Calculated properties

Compound	Space group	Case	Method	Remark	Electron affinity [eV]	experiment
indium(III) nitride (InN)	-	(110) film, thickness ≈ 8 Å, Sc substituted for the outermost In	DFT (PBE)	-	3.53	-
orthorhombic ZrGe2SiO8	Cmmm	(010) slab, 9.6 Å slab	r2SCAN meta-GGA	-	4.72	-
monoclinic Sn2SSe	P21/m	sheet, 2-layer	rev-vdW-DF2	-	3.80	-
M'-LuTaO4	P2/c	(010) surface, 10.8 Å film	r2SCAN meta-GGA	-	3.47	-
silicon dioxide (SiO2)	-	(100) film, around 8 Å in thickness	HSE06@PBE	-	3.52	-
monoclinic H4FeMnO4	P2/m	sheet, 2-layer	r2SCAN+rVV10	not the ground state	1.20	-
tetragonal Li4AgCl5	I4/mmm	(100) slab, 7.5 Å slab	HSE06 hybrid DFT	-	2.70	-
hexagonal zirconium diselenide (ZrSe2)	P63/mmc	sheet, 3-layer	DFT (PBE)	-	5.68	ZrSe2 (P-3m1): electron affinity = 5.02 eV ((001) face, photoemission threshold minus known band gap)